Q: What does r2SCAN + spin-orbit coupling give for orthorhombic FO$_{2}$Ru [Pnna, #52]?
A: The μ$_{orb}$ of Ru (spins ∥ b) is -0.013 μB, the μ$_{orb}$ of O (spins ∥ b) is 0.001 μB, the orbital magnetic moment of ruthenium with spins along c is -0.015 μB and the orbital magnetic moment of oxygen with spins along c is -0.003 μB.

Task: estimate the r2SCAN+U result for monoclinic Cl$_{2}$Ni$_{3}$O$_{10}$Se$_{4}$ [C2/m, #12] (at T = 300 K).
Answer: upper cut-off frequency enclosing 90% of the integrated spectral thermal conductivity κ(ω) 246 1/cm

Q: What does r2SCAN + spin-orbit coupling give for tetragonal Cr$_{3}$NiRh$_{4}$ [I4/mmm, #139]?
A: The MCA constant is -0.34 MJ/m³ and the magneto-crystalline anisotropy energy E$_{MCA}$ is -0.056 meV per magnetic atom.

Task: estimate the r2SCAN + spin-orbit coupling result for hexagonal Fe$_{3}$GeTi$_{2}$ [P6$_{3}$/mmc, #194].
Answer: MCA constant -0.15 MJ/m³ and magneto-crystalline anisotropy energy E$_{MCA}$ -0.025 meV per magnetic atom

Q: What does r2SCAN give for tetragonal Na$_{2}$OSb$_{2}$Ti$_{2}$ [I4/mmm, #139]?
A: The total density of states (TDOS) at E$_{F}$ is 0.05 per eV per atom and the bare electronic specific heat coefficient γ is 0.77 mJ/(mol K²).

Task: estimate the r2SCAN result for the 193Ir Mössbauer effect in tetragonal GaIr$_{2}$Nb [I4/mmm, #139].
Answer: quadrupole splitting (QS) at the Ir site 0.08 mm/s, iridium electric field gradient (V$_{zz}$) 0.51 ×10²¹ V/m² and η$_{Q}$(Ir) 0.00

Q: What does r2SCAN give for a tantalum nitride/cadmium sulfide (10-10) Schottky contact?
A: The interfacial energy is 0.22 J/m².

Q: What does r2SCAN + spin-orbit coupling give for tetragonal MnPd$_{2}$V [P4/mmm, #123]?
A: The orbital magnetic moment of manganese with spins along c is 0.012 μB, the orbital magnetic moment of palladium with spins along c is 0.012 μB, the local orbital moment on Mn for spin quantisation along the a axis is 0.009 μB and the local orbital moment on Pd for spin quantisation along the a axis is 0.016 μB.

Q: What does r2SCAN give for monoclinic Pt$_{6}$Rh$_{2}$V [C2/m, #12]?
A: The mean spins by Hirshfeld partitioning (V) is 0.84 μB.

Task: estimate the HSE06 result for a Zr dopant on a La site in hexagonal CoLa$_{3}$O$_{6}$S$_{3}$W [P6$_{3}$/m, #176] (remark: further charges may be stable).
Answer: (0/+) defect level above the top of the valence band 1.09 eV and donor ionization energy (0/+) 0.89 eV

Q: What does r2SCAN give for tetragonal As$_{2}$AuBaPt [P4/nmm, #129]?
A: The gold electric field gradient (V$_{zz}$) is -2.26 ×10²¹ V/m² and the η$_{Q}$(Au) is 0.00.

Q: What does r2SCAN+rVV10 give for orthorhombic CdHg$_{2}$STe$_{2}$ [Cmc2$_{1}$, #36]?
A: The root-mean-square displacement of Hg along one axis at 298 K is 0.201 Å, the root-mean-square displacement of Cd along one axis at 298 K is 0.158 Å, the root-mean-square displacement of Te along one axis at 298 K is 0.151 Å and the root-mean-square displacement of S along one axis at 298 K is 0.134 Å.

Task: estimate the r2SCAN+rVV10 and r2SCAN result for monoclinic BiCdClO$_{2}$ [P2$_{1}$/m, #11].
Answer: m$_{pol}$ (holes) 6.1 mₑ

Task: estimate the r2SCAN with HSE06 band edges result for a Mn dopant on an Y site in orthorhombic O$_{4}$SrY$_{2}$ [Cmcm, #63] (under the most favorable growth conditions for the defect) (remark: further charges may be stable).
Answer: ΔE$_{f}$(q = +4) with the Fermi energy at the VBM -1.03 eV, ΔE$_{f}$(q = +2) with the Fermi energy at the VBM -1.28 eV, ΔE$_{f}$(q = +1) with the Fermi energy at the VBM -0.76 eV and ΔE$_{f}$(q = 0) with the Fermi energy at the VBM 1.24 eV

Task: estimate the HSE06 result for a random solid solution of SrZr$_{0.375}$Hf$_{0.625}$O$_{3}$ [Pnma, #62].
Answer: calculated band-gap bowing 0.25 eV

Task: estimate the r2SCAN with HSE06 band edges result for a Cu antisite on the Mg site in tetragonal Cu$_{2}$MgO$_{4}$ [I4$_{1}$/a, #88] (in equilibrium with the host's decomposition products).
Answer: ΔE$_{f}$(q = 0) with the Fermi energy at the VBM 0.67 eV

Task: estimate the r2SCAN+rVV10 shifted to the HSE06 gap result for triclinic C$_{6}$H$_{18}$N$_{16}$O$_{6}$ [P-1, #2].
Answer: Abbe number (ν$_{d}$) 6.8

Task: estimate the r2SCAN with HSE06 band edges result for an As dopant on a Ge site in tetragonal GeO$_{5}$Sr$_{3}$ [P4/ncc, #130] (under the most favorable growth conditions for the defect).
Answer: midgap formation energy 0.15 eV

Task: estimate the r2SCAN result for MnRuAl12 [Amm2].
Answer: 66 component of the elastic stiffness tensor in Voigt notation 44.5 GPa

Q: What does r2SCAN0 give for Ru2VGe [Fm-3m]?
A: The formation energy is -0.8 eV/atom.

Task: estimate the r2SCAN+rVV10 result for Sr$_{3}$BiN(100) (Pm-3m) with a tantalum arsenide (001) (I4$_{1}$md) overlayer.
Answer: d$_{min}$ (film–substrate) 1.86 Å

Task: estimate the r2SCAN shifted to the HSE06 gap result for KCuPd2F8 [P-1].
Answer: refractive index at 589 nm 1.79 and direct-transition absorption coefficient α(589 nm) 14 per μm

Q: What does HSE06 + spin-orbit coupling give for positive charge carriers (holes) in monoclinic AuCl$_{4}$Cs [C2/c, #15]?
A: The (S²σ/τ)_max at T = 600 K is 19 ×10¹⁰ W/(m K² s).

Task: estimate the GW (G0W0 from r2SCAN) result for trigonal ordered Cd$_{0.25}$Zn$_{0.75}$O [P3m1, #156].
Answer: calculated minimum direct band gap 1.96 eV, calculated band gap including spin-orbit coupling 1.95 eV and calculated E$_{g}$^dir (with SOC) 1.95 eV
In experiments on Cd0.25Zn0.75O (alloy, P63mc), the band gap is 2.46 eV (film, near-band-edge luminescence).

Q: What does r2SCAN give for orthorhombic B$_{2}$CoIr$_{2}$Sc [Cmmm, #65]?
A: The η$_{Q}$(Co) is 0.30.

Q: What does HSE06 give for delafossite CuFeO2 [R-3m]?
A: The mean atomic volume is 11 A^3/atom.
In the lab, it shows a volume of 11.41 Å³/atom (diffraction).

Task: estimate the r2SCAN result for rhombohedral Al$_{2}$As$_{2}$CaO$_{7}$ [R32, #155].
Answer: Ca c-axis RMS displacement at 298 K 0.094 Å, Ca RMS displacement ⊥ c at 298 K 0.095 Å, Al c-axis RMS displacement at 298 K 0.092 Å, Al RMS displacement ⊥ c at 298 K 0.080 Å, As c-axis RMS displacement at 298 K 0.088 Å and As RMS displacement ⊥ c at 298 K 0.085 Å

Q: What does r2SCAN with HSE06 band edges give for interstitial Bi in monoclinic Bi$_{2}$O$_{3}$ [P2$_{1}$/c, #14] (remark: further charges may be stable)?
A: The emission bandwidth at 300 K for hole capture by a center of charge +1 is 0.48 eV.

Task: estimate the r2SCAN result for La2ScPt4Ge3 [P-4m2].
Answer: η$_{Q}$(La) 0.16

Task: estimate the r2SCAN + spin-orbit coupling result for orthorhombic Co$_{5}$Zn$_{7}$Zr [Imm2, #44].
Answer: MCA constant 0.16 MJ/m³, magneto-crystalline anisotropy energy E$_{MCA}$ 0.034 meV per magnetic atom, anisotropy field 0.75 T, hardness parameter κ 0.84 and upper limit of the energy product 55 kJ/m³

Task: estimate the r2SCAN+rVV10 with HSE06 band edges result for titanium nitride (100) (Fm-3m)/Bi$_{2}$Se$_{3}$O$_{10}$(11-1) (C2/c) (remark: this method failed a lab check: a barrier's change between two metals on one substrate).
Answer: n-SBH 0.31 eV

Task: estimate the r2SCAN with HSE06 band edges result for a F dopant on an O site in monoclinic LuNbO$_{4}$ [P2/c, #13] (4g site at (0.25, 0.07, 0.59), under growth conditions most favorable to the defect) (remark: further charges may be stable).
Answer: midgap formation energy -0.76 eV